compound & symmetry & functional & remark & result & experiment \\
\hline
Tl2TiO3 & Pnma & HSE & - & computed least direct gap 2.56 eV; computed band gap with spin-orbit coupling 2.47 eV; density 6.97 g/cm³; energy above competing phases -67 meV/atom & - \\
Tb2(CN2)NBr & #65 & HSE & 4f levels left out & computed least direct gap 3.54 eV & - \\
TlScMo2O8 & P-3m1 & HSE & - & computed least direct gap 4.84 eV; computed band gap with spin-orbit coupling 4.79 eV & - \\
stannite-type Cu2FeGeSe4 & - & HSE & - & computed least direct gap 1.44 eV; computed band gap with spin-orbit coupling 1.24 eV & - \\
rhombohedral Bi2Te3 & R-3m & HSE & - & computed least direct gap 1.06 eV; computed band gap with spin-orbit coupling 0.00 eV & smallest direct gap = 0.18 eV, band gap = 0.13 eV (298 K) \\
Na2ZnSiTe4 & #121 & HSE & - & computed least direct gap 1.25 eV & - \\
Ag2MgSiSe4 & #121 & HSE & - & computed least direct gap 1.83 eV & - \\
SbO2(OH) & #43 & HSE & - & computed least direct gap 3.16 eV; computed band gap with spin-orbit coupling 3.17 eV & - \\
Ag2CuSbSe4 & #82 & HSE & - & computed least direct gap 0.29 eV; computed band gap with spin-orbit coupling 0.23 eV & - \\
Cu2In2SeS3 & #5 & HSE & - & computed least direct gap 1.18 eV; density 4.95 g/cm³; energy above competing phases 4 meV/atom & CuInSe0.5S1.5 (alloy, I-42d): band gap = 1.33 eV (film, 295 K, optical transmission) \\
CdAl4As4S & #160 & HSE & - & computed least direct gap 2.38 eV & - \\
CdIn2SiAs4 & #121 & HSE06+D3 & - & computed least direct gap 1.18 eV; density 5.54 g/cm³; energy above competing phases 5 meV/atom & - \\
AgCu2SbS4 & #31 & HSE & - & computed least direct gap 0.54 eV & - \\
Cs2IrOCl5 & #107 & HSE & - & computed least direct gap 2.71 eV & - \\
monoclinic HfO2 & P21/c & HSE & - & computed least direct gap 5.77 eV & smallest direct gap = 5.61 eV (monoclinic, powder, 300 K, diffuse reflectance) \\
GeH3Cl & #36 & HSE & - & computed least direct gap 6.02 eV & - \\